In5RhZr in P4/mmm, #123 was studied in r²SCAN (remark: metallic, and in good metals electrons carry most of the heat), where its electronic thermal conductivity κe at room temperature estimated using the Wiedemann-Franz law equals 36 W/mK, its B/G equals 2.40, its longitudinal wave velocity equals 4.17 km s⁻¹, its transverse speed of sound equals 2.15 km s⁻¹, its Debye-averaged speed of sound equals 2.41 km s⁻¹, its Debye temperature equals 258 K and its glass limit of κ_lat equals 0.61 W/mK.
AlN2SiTi4 in P-6m2, #187 was studied in r²SCAN (remark: metallic, and in good metals electrons carry most of the heat), where its electronic thermal conductivity κe at room temperature estimated using the Wiedemann-Franz law equals 29 W/mK, its B/G equals 1.41, its longitudinal wave velocity equals 8.78 km s⁻¹, its transverse speed of sound equals 5.30 km s⁻¹, its Debye-averaged speed of sound equals 5.86 km s⁻¹, its Debye temperature equals 749 K and its glass limit of κ_lat equals 2.0 W/mK.
Within r²SCAN, AlMgPdPt in F-43m, #216 (remark: metallic, and in good metals electrons carry most of the heat) is found to have an electronic thermal conductivity κe at room temperature estimated using the Wiedemann-Franz law of 110 W/mK, a B/G of 3.83, a longitudinal wave velocity of 4.57 km s⁻¹, a transverse speed of sound of 2.01 km s⁻¹, a Debye-averaged speed of sound of 2.27 km s⁻¹, a Debye temperature of 275 K and a glass limit of κ_lat of 0.79 W/mK.
SrYSn6 in P4/mmm was studied in r²SCAN (remark: metallic, and in good metals electrons carry most of the heat), where its electronic contribution to the thermal conductivity (WF law, PBEsol with SOC, 300 K) equals 29 W/mK, its B/G equals 2.16, its longitudinal wave velocity equals 3.56 km s⁻¹, its transverse speed of sound equals 1.91 km s⁻¹, its Debye-averaged speed of sound equals 2.13 km s⁻¹, its Debye temperature equals 211 K and its glass limit of κ_lat equals 0.46 W/mK.
Within r²SCAN, Y4ZrN5 in I4/m (remark: metallic, and in good metals electrons carry most of the heat) is found to have an electronic thermal conductivity κe at room temperature estimated using the Wiedemann-Franz law of 32 W/mK, a B/G of 1.34, a longitudinal wave velocity of 7.79 km s⁻¹, a transverse speed of sound of 4.76 km s⁻¹, a Debye-averaged speed of sound of 5.26 km s⁻¹, a Debye temperature of 649 K and a glass limit of κ_lat of 1.7 W/mK.
PrNiGa in Pnma was studied in r²SCAN (remark: metallic, and in good metals electrons carry most of the heat), where its electronic thermal conductivity κe at room temperature estimated using the Wiedemann-Franz law equals 8.5 W/mK, its B/G equals 2.67, its longitudinal wave velocity equals 4.00 km s⁻¹, its transverse speed of sound equals 2.00 km s⁻¹, its Debye-averaged speed of sound equals 2.24 km s⁻¹, its Debye temperature equals 249 K and its glass limit of κ_lat equals 0.62 W/mK.
C2PSTi4 in P-6m2, #187 was studied in r²SCAN (remark: metallic, and in good metals electrons carry most of the heat), where its electronic thermal conductivity κe at room temperature estimated using the Wiedemann-Franz law equals 28 W/mK, its B/G equals 1.36, its longitudinal wave velocity equals 9.08 km s⁻¹, its transverse speed of sound equals 5.53 km s⁻¹, its Debye-averaged speed of sound equals 6.11 km s⁻¹, its Debye temperature equals 784 K and its glass limit of κ_lat equals 2.1 W/mK.
Within r²SCAN, RhYZn in Pnma, #62 (remark: metallic, and in good metals electrons carry most of the heat) is found to have an electronic thermal conductivity κe at room temperature estimated using the Wiedemann-Franz law of 25 W/mK, a B/G of 3.51, a longitudinal wave velocity of 4.46 km s⁻¹, a transverse speed of sound of 2.03 km s⁻¹, a Debye-averaged speed of sound of 2.28 km s⁻¹, a Debye temperature of 256 K and a glass limit of κ_lat of 0.67 W/mK.
TaNbPd2 in P4/mmm was studied in r²SCAN (remark: metallic, and in good metals electrons carry most of the heat), where its electronic thermal conductivity κe at room temperature estimated using the Wiedemann-Franz law equals 46 W/mK, its B/G equals 2.93, its longitudinal wave velocity equals 4.97 km s⁻¹, its transverse speed of sound equals 2.40 km s⁻¹, its Debye-averaged speed of sound equals 2.70 km s⁻¹, its Debye temperature equals 319 K and its glass limit of κ_lat equals 0.85 W/mK.
Within r²SCAN, InNbS2 in P-6m2, #187 (remark: metallic, and in good metals electrons carry most of the heat) is found to have an electronic thermal conductivity κe at room temperature estimated using the Wiedemann-Franz law of 10 W/mK, a B/G of 1.72, a longitudinal wave velocity of 4.31 km s⁻¹, a transverse speed of sound of 2.47 km s⁻¹, a Debye-averaged speed of sound of 2.74 km s⁻¹, a Debye temperature of 296 K and a glass limit of κ_lat of 0.68 W/mK.
Within r²SCAN, Pd2Si in P4/nmm, #129 (remark: metallic, and in good metals electrons carry most of the heat) is found to have an electronic thermal conductivity κe at room temperature estimated using the Wiedemann-Franz law of 37 W/mK, a B/G of 3.02, a longitudinal wave velocity of 5.29 km s⁻¹, a transverse speed of sound of 2.53 km s⁻¹, a Debye-averaged speed of sound of 2.85 km s⁻¹, a Debye temperature of 347 K and a glass limit of κ_lat of 0.96 W/mK. In the lab, Pd2Si (P-62m) shows a Debye temperature of 337 K (calorimetric, low-temperature specific heat).
half-Heusler AuMgSn was studied in r²SCAN (remark: metallic, and in good metals electrons carry most of the heat), where its electronic thermal conductivity κe at room temperature estimated using the Wiedemann-Franz law equals 99 W/mK, its B/G equals 2.64, its longitudinal wave velocity equals 3.76 km s⁻¹, its transverse speed of sound equals 1.89 km s⁻¹, its Debye-averaged speed of sound equals 2.12 km s⁻¹, its Debye temperature equals 224 K and its glass limit of κ_lat equals 0.53 W/mK.
Ru4Sn6Y in I-42m, #121 was studied in r²SCAN (remark: metallic, and in good metals electrons carry most of the heat), where its electronic thermal conductivity κe at room temperature estimated using the Wiedemann-Franz law equals 2.7 W/mK, its B/G equals 2.10, its longitudinal wave velocity equals 4.97 km s⁻¹, its transverse speed of sound equals 2.68 km s⁻¹, its Debye-averaged speed of sound equals 3.00 km s⁻¹, its Debye temperature equals 323 K and its glass limit of κ_lat equals 0.76 W/mK.
Within r²SCAN, CuInSm in P-62m, #189 (remark: metallic, and in good metals electrons carry most of the heat) is found to have an electronic thermal conductivity κe at room temperature estimated using the Wiedemann-Franz law of 19 W/mK, a B/G of 2.78, a longitudinal wave velocity of 3.74 km s⁻¹, a transverse speed of sound of 1.84 km s⁻¹, a Debye-averaged speed of sound of 2.07 km s⁻¹, a Debye temperature of 221 K and a glass limit of κ_lat of 0.53 W/mK.
Within r²SCAN, AgPt7 in Fm-3m, #225 (remark: metallic, and in good metals electrons carry most of the heat) is found to have an electronic thermal conductivity κe at room temperature estimated using the Wiedemann-Franz law of 63 W/mK, a B/G of 3.51, a longitudinal wave velocity of 4.17 km s⁻¹, a transverse speed of sound of 1.89 km s⁻¹, a Debye-averaged speed of sound of 2.13 km s⁻¹, a Debye temperature of 255 K and a glass limit of κ_lat of 0.71 W/mK.
AlAuNb in P63/mmc, #194 was studied in r²SCAN (remark: metallic, and in good metals electrons carry most of the heat), where its electronic thermal conductivity κe at room temperature estimated using the Wiedemann-Franz law equals 12 W/mK, its B/G equals 2.16, its longitudinal wave velocity equals 5.03 km s⁻¹, its transverse speed of sound equals 2.69 km s⁻¹, its Debye-averaged speed of sound equals 3.01 km s⁻¹, its Debye temperature equals 350 K and its glass limit of κ_lat equals 0.89 W/mK.
Within r²SCAN, CHfNTi in R3m, #160 (remark: metallic, and in good metals electrons carry most of the heat) is found to have an electronic thermal conductivity κe at room temperature estimated using the Wiedemann-Franz law of 50 W/mK, a B/G of 1.35, a longitudinal wave velocity of 7.41 km s⁻¹, a transverse speed of sound of 4.52 km s⁻¹, a Debye-averaged speed of sound of 4.99 km s⁻¹, a Debye temperature of 669 K and a glass limit of κ_lat of 1.9 W/mK.
A7 P in R-3m was studied in r2SCAN+rVV10 (remark: metallic, and in good metals electrons carry most of the heat), where its Wiedemann–Franz estimate of the electron thermal conductivity in r2SCAN at room temperature equals 19 W/mK, its B/G equals 0.98, its longitudinal wave velocity equals 7.01 km s⁻¹, its transverse speed of sound equals 4.61 km s⁻¹, its Debye-averaged speed of sound equals 5.05 km s⁻¹, its Debye temperature equals 599 K and its glass limit of κ_lat equals 1.4 W/mK. In experiments on P (red), the Debye temperature is 800 K (298 K).
α-IrV was studied in r²SCAN (remark: metallic, and in good metals electrons carry most of the heat), where its electronic thermal conductivity κe at room temperature estimated using the Wiedemann-Franz law equals 41 W/mK, its B/G equals 2.12, its longitudinal wave velocity equals 5.54 km s⁻¹, its transverse speed of sound equals 2.98 km s⁻¹, its Debye-averaged speed of sound equals 3.33 km s⁻¹, its Debye temperature equals 415 K and its glass limit of κ_lat equals 1.1 W/mK.
Within r²SCAN, MgNiSc in Cmcm, #63 (remark: metallic, and in good metals electrons carry most of the heat) is found to have an electronic thermal conductivity κe at room temperature estimated using the Wiedemann-Franz law of 32 W/mK, a B/G of 2.22, a longitudinal wave velocity of 5.18 km s⁻¹, a transverse speed of sound of 2.75 km s⁻¹, a Debye-averaged speed of sound of 3.07 km s⁻¹, a Debye temperature of 345 K and a glass limit of κ_lat of 0.85 W/mK.
Within r²SCAN, Co in Fm-3m, #225 (remark: metallic, and in good metals electrons carry most of the heat) is found to have a κe at room temperature (Wiedemann–Franz, PBEsol) of 350 W/mK, a B/G of 1.97, a longitudinal wave velocity of 6.28 km s⁻¹, a transverse speed of sound of 3.45 km s⁻¹, a Debye-averaged speed of sound of 3.85 km s⁻¹, a Debye temperature of 518 K and a glass limit of κ_lat of 1.5 W/mK. Measurements on Co (Fm-3m) find a Debye temperature of 410 K (cubic). Measurements on Co (P63/mmc) find a longitudinal speed of sound of 5.827 km/s (298 K) and a transverse speed of sound of 3000 m/s.
Within r²SCAN, AgAlGa2La in I-4m2, #119 (remark: metallic, and in good metals electrons carry most of the heat) is found to have an electronic thermal conductivity κe at room temperature estimated using the Wiedemann-Franz law of 39 W/mK, a B/G of 1.58, a longitudinal wave velocity of 4.79 km s⁻¹, a transverse speed of sound of 2.80 km s⁻¹, a Debye-averaged speed of sound of 3.11 km s⁻¹, a Debye temperature of 338 K and a glass limit of κ_lat of 0.77 W/mK.
Within r²SCAN, BaCuGeIn2 in I4mm, #107 (remark: metallic, and in good metals electrons carry most of the heat) is found to have an electronic thermal conductivity κe at room temperature estimated using the Wiedemann-Franz law of 35 W/mK, a B/G of 1.65, a longitudinal wave velocity of 3.81 km s⁻¹, a transverse speed of sound of 2.21 km s⁻¹, a Debye-averaged speed of sound of 2.45 km s⁻¹, a Debye temperature of 251 K and a glass limit of κ_lat of 0.54 W/mK.
AlIr2Zn in P4/mmm, #123 was studied in r²SCAN (remark: metallic, and in good metals electrons carry most of the heat), where its electronic thermal conductivity κe at room temperature estimated using the Wiedemann-Franz law equals 250 W/mK, its B/G equals 1.96, its longitudinal wave velocity equals 5.26 km s⁻¹, its transverse speed of sound equals 2.90 km s⁻¹, its Debye-averaged speed of sound equals 3.23 km s⁻¹, its Debye temperature equals 405 K and its glass limit of κ_lat equals 1.1 W/mK.
Within r²SCAN, Hf3N in P6322, #182 (remark: metallic, and in good metals electrons carry most of the heat) is found to have an electronic thermal conductivity κe at room temperature estimated using the Wiedemann-Franz law of 10 W/mK, a B/G of 1.91, a longitudinal wave velocity of 4.60 km s⁻¹, a transverse speed of sound of 2.55 km s⁻¹, a Debye-averaged speed of sound of 2.84 km s⁻¹, a Debye temperature of 326 K and a glass limit of κ_lat of 0.80 W/mK.
Within r²SCAN, NbVSnC in P-3m1 (remark: metallic, and in good metals electrons carry most of the heat) is found to have an electronic thermal conductivity κe at room temperature estimated using the Wiedemann-Franz law of 29 W/mK, a B/G of 1.94, a longitudinal wave velocity of 5.83 km s⁻¹, a transverse speed of sound of 3.22 km s⁻¹, a Debye-averaged speed of sound of 3.59 km s⁻¹, a Debye temperature of 436 K and a glass limit of κ_lat of 1.1 W/mK.
Ga2Ni4ScZr in P-6m2, #187 was studied in r²SCAN (remark: metallic, and in good metals electrons carry most of the heat), where its electronic thermal conductivity κe at room temperature estimated using the Wiedemann-Franz law equals 27 W/mK, its B/G equals 2.55, its longitudinal wave velocity equals 5.51 km s⁻¹, its transverse speed of sound equals 2.80 km s⁻¹, its Debye-averaged speed of sound equals 3.14 km s⁻¹, its Debye temperature equals 384 K and its glass limit of κ_lat equals 1.0 W/mK.
Ba2PtSi in R3m was studied in r2SCAN+rVV10 (remark: metallic, and in good metals electrons carry most of the heat), where its Wiedemann–Franz estimate of the electron thermal conductivity in r2SCAN at room temperature equals 10 W/mK, its B/G equals 2.89, its longitudinal wave velocity equals 2.20 km s⁻¹, its transverse speed of sound equals 1.07 km s⁻¹, its Debye-averaged speed of sound equals 1.20 km s⁻¹, its Debye temperature equals 108 K and its glass limit of κ_lat equals 0.22 W/mK.
Within r²SCAN, NbIr5Al4 in P4/mmm (remark: metallic, and in good metals electrons carry most of the heat) is found to have an electronic thermal conductivity κe at room temperature estimated using the Wiedemann-Franz law of 150 W/mK, a B/G of 1.78, a longitudinal wave velocity of 5.71 km s⁻¹, a transverse speed of sound of 3.24 km s⁻¹, a Debye-averaged speed of sound of 3.60 km s⁻¹, a Debye temperature of 446 K and a glass limit of κ_lat of 1.2 W/mK.
GeSi7Ti4 in I212121, #24 was studied in r²SCAN (remark: metallic, and in good metals electrons carry most of the heat), where its electronic thermal conductivity κe at room temperature estimated using the Wiedemann-Franz law equals 52 W/mK, its B/G equals 1.23, its longitudinal wave velocity equals 8.22 km s⁻¹, its transverse speed of sound equals 5.13 km s⁻¹, its Debye-averaged speed of sound equals 5.65 km s⁻¹, its Debye temperature equals 695 K and its glass limit of κ_lat equals 1.8 W/mK.
Within r²SCAN, YZn2Ga2 in I4/mmm (remark: metallic, and in good metals electrons carry most of the heat) is found to have a κe at room temperature (Wiedemann–Franz, PBEsol) of 51 W/mK, a B/G of 1.94, a longitudinal wave velocity of 4.68 km s⁻¹, a transverse speed of sound of 2.58 km s⁻¹, a Debye-averaged speed of sound of 2.88 km s⁻¹, a Debye temperature of 327 K and a glass limit of κ_lat of 0.80 W/mK.
C4NZr5 in R-3m, #166 was studied in r²SCAN (remark: metallic, and in good metals electrons carry most of the heat), where its electronic thermal conductivity κe at room temperature estimated using the Wiedemann-Franz law equals 35 W/mK, its B/G equals 1.32, its longitudinal wave velocity equals 8.43 km s⁻¹, its transverse speed of sound equals 5.18 km s⁻¹, its Debye-averaged speed of sound equals 5.71 km s⁻¹, its Debye temperature equals 725 K and its glass limit of κ_lat equals 1.9 W/mK.